Computed values

Task: estimate the r²SCAN-L result for pyrochlore bismuth iridate.
Answer: average DOS within approximately ±0.4 eV of the Fermi level 0.358 states/eV per atom

Q: What does DFT-HSE06 give for Cd6 S1 Se5 (P-62m)?
A: The calculated lowest direct bandgap is 0.947 eV.

Task: estimate the PET-OMat-S (machine-learned potential) result for lithium hexafluoromolybdate(IV) (P312) (-0.5% biaxial strain in the (0001) plane).
Answer: cell volume per atom 11.8 Å³ per atom
When unstrained Li2MoF6 (P42/mnm) is measured, the volume is 11.21 Å³/atom (diffraction).

Q: What does DFT (LDA) give for Be1 Hg1 Pb1 Se4 (Ama2)?
A: The calculated band gap Eg is 0.00 eV.

Q: What does DFT-PBEsol give for Bi2 O6 Pb1 (P-31m)?
A: The orientationally averaged effective hole mass (harmonic average) is 0.583 m_0.

Q: What does DFT-PBEsol give for Cr1 Cs1 Se2 (R-3m)?
A: The cell volume per atom is 25.2 Å³ per atom.

Q: What does LAK give for TlHgNO3Cl2 (P63/mmc) (remark: doubtful: it includes the strain energy of another functional's geometry)?
A: The formation energy is -0.72 eV/atom.

Q: What does PET-OMat-S (machine-learned potential) give for Cd1 Li2 S1 Te1 (P3m1) (+1.5% biaxial strain in the (0001) plane)?
A: The strain-induced change in total energy is 2.102 meV atom⁻¹ and the ⟨σ∥⟩ (tension positive) is 0.966 GPa.

Task: estimate the rVV10 result for Cu2 Ti1 (Cmcm).
Answer: magnetic moment per atom 0.26 μ_B/atom

Q: What does DFT-PBEsol give for Cu1 In1 Pd1 Ti1 (F-43m)?
A: The min. optical phonon freq. at Γ (imag. as negative) is 117.0 cm-1.

Q: What does HSE12s give for Al1 B4 Mn2 W1 (Pmmm)?
A: The magnetic moment per atom is 0.99 μ_B/atom.

Q: What does HSE06+D3 give for C11H8BrN3O (P-1) (at 4 GPa)?
A: The calculated lowest direct bandgap is 3.070 eV.

Task: estimate the r²SCAN+D3(BJ) result for Ga1 In3 Se3 Te1 (R3m) (-1.6% uniaxial strain along [11-20]).
Answer: calculated lowest direct bandgap 0.444 eV

Task: estimate the DFT-HSE06 result for Lu2 S2 Te1 (P-3m1).
Answer: calculated lowest direct bandgap 3.040 eV

Task: estimate the rev-vdW-DF2 result for WVSTe3 (P3m1).
Answer: average DOS within approximately ±0.4 eV of the Fermi level 0.445 states/eV per atom, spin polarization near EF -11.50 % and maximum spin magnetic moment on a single atom 0.762 μ_B

Q: What does PET-OMat-S (machine-learned potential) give for Ni3 Ru1 (Pm-3m)?
A: The formation energy is 0.16 eV/atom.

Task: estimate the PET-OMat-S (machine-learned potential) result for Ag1 Au1 Ni2 Se8 (C2/m).
Answer: B0 30 GPa

Q: What does DFT-PBEsol give for cubic caesium lead chloride (Pm-3m) (-1% biaxial strain in the (001) plane)?
A: The cell volume per atom is 34.6 Å³ per atom.
In the lab, unstrained CsPbCl3 (Pm-3m) shows a volume of 35.22 Å³/atom (diffraction).

Q: What does r²SCAN+rVV10 give for Hf2 Se3 Te3 Ti1 (Cm)?
A: The cell volume per atom is 27.1 Å³ per atom.

Task: estimate the PET-OMAD-S+D3(BJ) (machine-learned potential) result for Ga7AlAs2Sb6 (Pm).
Answer: B0 57 GPa

Q: What does MS-B86bl give for Ba5 O1 Sb2 Se1 (P4/mmm)?
A: The orientationally averaged effective hole mass (harmonic average) is 0.285 m_0 and the median energy of optical transitions is 3.735 eV.

Task: estimate the HSE06@PBE result for In2AlAs3 (Cm).
Answer: calculated band gap Eg 1.04 eV

Task: estimate the SG4 result for copper monoxide (P4_2/mmc) (+1.5% shear strain between [001] and [100]).
Answer: average DOS within approximately ±0.2 eV of the Fermi level 0.549 states/eV per atom, Fermi velocity averaged over the Fermi surface 3.038 10⁵ m/s, strain-induced change in total energy 0.077 meV atom⁻¹ and τ_shear 0.105 GPa

Q: What does DFT-PBEsol give for Hf3 N6 Ta2 W1 (P3m1) (+3% uniaxial strain along [11-20], other dimensions held)?
A: The average DOS within approximately ±0.4 eV of the Fermi level is 0.344 states/eV per atom, the strain-induced change in total energy is 16.16 meV atom⁻¹ and the axial stress under uniaxial loading (tensile positive) is 15.83 GPa.